Compound & Space group & Case & Functional & Result & measured \\
\hline
copper antimony diselenide (CuSbSe2) & Pm, no. 6 & - & r2SCAN+rVV10 & crystal density 5.77 g/cm3; energy of cohesion 3.25 eV/atom & - \\
AgAsSe3 & P21/c, no. 14 & - & r2SCAN+rVV10 & crystal density 5.29 g/cm3; energy above the convex hull of competing phases 30 meV/atom; energy of cohesion 2.96 eV/atom & - \\
molybdenum monosulfide (MoS) & Cm, no. 8 & - & r2SCAN+rVV10 & total magnetic moment per atom 0.00 μ_B/atom & - \\
bismuth nickel oxide Bi3NiO6 & P-1, no. 2 & - & r2SCAN+U+rVV10 & average volume per atom 14.8 A^3/atom & - \\
GeS2 & F222 & - & r2SCAN & average volume per atom 50.9 A^3/atom & GeS2 (I-42d): volume 22.88 Å³/atom (diffraction) \\
hexagonal Cr5Si3 & - & - & r2SCAN & calculated band gap 0.00 eV & Cr5Si3 (I4/mcm): band gap 0 eV (metallic, no gap) \\
Zn2GaMoN4 & Pmn21 & - & r2SCAN & formation energy from the elements -0.33 eV/atom & - \\
ruthenium oxide Ru2O5 & C2/c, no. 15 & - & r2SCAN+rVV10 & maximum atomic magnetic moment μ_max 0.95 μ_B; spontaneous magnetization 0.00 T; unsigned degree of spin polarisation at EF 0.00 %; energy by which FM order is favored over the best competing order -100.7 meV per magnetic atom & - \\
BaMn2BiAs & I4mm & - & r2SCAN & total magnetic moment per atom 0.00 μ_B/atom & - \\
niobium sulfide Nb2S5 & P21/m, no. 11 & - & r2SCAN+rVV10 & average volume per atom 19.7 A^3/atom & - \\
Hf2MoO7 & P-1 & - & r2SCAN+rVV10 & formation energy from the elements -3.08 eV/atom & - \\
Cr-Ni-In compound Cr2NiIn & F-43m, no. 216 & - & r2SCAN & formation energy from the elements 0.10 eV/atom & - \\
Ti-Co-Bi compound TiCoBi & F-43m, no. 216 & - & r2SCAN & total magnetic moment per atom 0.00 μ_B/atom & - \\
BaCu3O4 & Cmmm & (001) surface & r2SCAN & surface energy γ 0.58 J m⁻² & - \\
Ag3F8 & P21/c & - & r2SCAN & crystal density 5.29 g/cm3; energy above the convex hull of competing phases -5 meV/atom; energy of cohesion 2.63 eV/atom & - \\
Na7TaO6 & R3 & - & HSE06 & calculated band gap 4.36 eV & - \\